Computed values

DFT (PBEsol) gives Au3Cs (R-3m, No. 166) a volume of 30.4 Å³/atom.
DFT (r2SCAN) gives ilmenite-type LiNbO3 (R-3) a highest vibration at Γ, without the longitudinal shift of 789 cm⁻¹, a strongest Raman line between 120 and 400 cm⁻¹ of 270 cm⁻¹, a scattering efficiency of the strongest Raman line between 120 and 400 cm⁻¹ of 133.6 10⁻⁹ per cm and steradian, a scattering efficiency of all the Raman lines between 120 and 400 cm⁻¹, longitudinal ones aside of 390.0 10⁻⁹ per cm and steradian and a share of the strongest Raman line between 120 and 400 cm⁻¹ in the spectrum's area of 11 %. Experiment gives it a highest zone-centre phonon of 738 cm⁻¹ (powder, Raman scattering).
DFT (r2SCAN) gives AlIr2Y2Ge3 (Immm, No. 71) a net moment of 0.00 μB/atom.
DFT (r2SCAN) predicts that NaLiZnSe2 (Amm2) has an energy of formation of -1.15 eV/atom.
r2SCAN+rVV10 with independent particles and HSE06's gap, at long wavelengths predicts that AgCs2I5 (Pm, No. 6) has a long-wave birefringence by independent particles of 1.255 and a long-wave refractive index by independent particles of 2.39.
r2SCAN+rVV10, averaged at 300 K predicts that ScHgAsI2 (P3m1, No. 156) has a mean hole mass of 1.38 mₑ.
DFT (r2SCAN) predicts that ThCuNaTeS2 (Cmcm, No. 63) has a volume of 26.7 Å³/atom.
r2SCAN, for the best-conducting or the mean polarisation gives PdMg4Ca (Pmma, No. 51) an energy of the lowest plasmon for the best-conducting or the mean polarisation of 9.58 eV.
hybrid DFT (HSE06) predicts that BaC2O2N2 (R-3c, No. 167) has a computed least direct gap of 6.04 eV.
hybrid DFT (HSE06) gives Ge2TeO6 (P-31m, No. 162) an energy of formation of -1.32 eV/atom.
r2SCAN+rVV10 gives Mo2PdPb2Se4 (P-3m1, No. 164) a volume of 22.3 Å³/atom.
r2SCAN, averaged at 300 K predicts that HgPSe2S (P-1, No. 2) has a mean hole mass of 0.97 mₑ.
DFT (r2SCAN) predicts that AlSrGeH (P3m1, No. 156) has an energy of formation of -0.61 eV/atom.
hybrid DFT (HSE06) gives inverse perovskite LiSrH3 (Pm-3m) a computed least direct gap of 3.94 eV.
DFT (r2SCAN) predicts that LiSb2Te (P-3m1, No. 164) has a net moment of 0.00 μB/atom.
r2SCAN+rVV10 predicts that Zn5Sb2Br4 (P31m, No. 157) has an energy of formation of -0.52 eV/atom.
DFT (r2SCAN) predicts that NaAgRh2O4 (P2/m) has a net moment of 0.00 μB/atom.
DFT (r2SCAN) predicts that cubic perovskite PaRbO3 has a net moment of 0.00 μB/atom.
DFT (r2SCAN) gives Zn12Mg (R-3, No. 148) an energy of formation of 0.02 eV/atom.
r2SCAN+rVV10 predicts that CrI3 (P63/mcm) has a density-of-states mass of the electrons of 3.20 mₑ, an electron mass in the lightest direction of 1.24 mₑ, an electron mass in the heaviest direction of 3.55 mₑ, an electrons' distance to the next band at their edge of 0.01 eV, a density-of-states mass of the holes of 1.83 mₑ and a hole mass in the lightest direction of 1.17 mₑ.
r2SCAN+rVV10 gives rock-salt LaSe (Fm-3m, No. 225) an energy of formation of -2.27 eV/atom. As measured, it has a formation enthalpy of -398.5 kJ/mol (298.15 K, derived from measured atomisation enthalpy, Knudsen effusion mass spectrometry).
linear response in PBEsol predicts that PbTl2Sc6Y3C3 (P4/mmm, No. 123) has an electron-phonon coupling λ of 0.12.
DFT (r2SCAN) gives beta-Ca3N2 a net moment of 0.00 μB/atom.
hybrid DFT (HSE06) gives antifluorite Rb2O a computed least direct gap of 3.47 eV.
DFT (r2SCAN) gives Hf5CN4 (R-3m, No. 166) an energy of formation of -1.75 eV/atom.
DFT (r2SCAN) predicts that CuOsZr4 (I422, No. 97) has an energy of formation of -0.23 eV/atom.
a learned potential, which relaxed it where DFT didn't predicts that Lu2IrBF2 (Immm) has a volume, as a learned potential alone relaxes it of 14.72 Å³ per atom, a formation energy, as a learned potential alone relaxes it of -2.209 eV per atom and an energy above rivals, as a learned potential alone relaxes it of 236 meV per atom.
DFT (r2SCAN) gives Ba5Cd2Ga3Pb (P-6m2) a net moment of 0.00 μB/atom.
r2SCAN+rVV10 predicts that Zr3Te2 (I4/mmm, No. 139) has a volume of 25.6 Å³/atom.
hybrid DFT (HSE06) predicts that GaInAg2S4 (I-4, No. 82) has a computed band gap of 1.83 eV.
PBEsol, for the best-conducting or the mean polarisation predicts that VHfP (I4/mmm, No. 139) (wavelength: 450, thickness: 10) has an energy of the lowest plasmon for the best-conducting or the mean polarisation of 20.40 eV.
DFT (r2SCAN) predicts that MgTe (F-43m) has a density of 3.73 g/cm³, an energy above competing phases of -524 meV/atom and a cohesive energy of 3.05 eV/atom. In experiments on MgTe (phase not stated), the density is 3.86 g/cm³ and the cohesive energy is 2.86 eV per atom (heats of formation).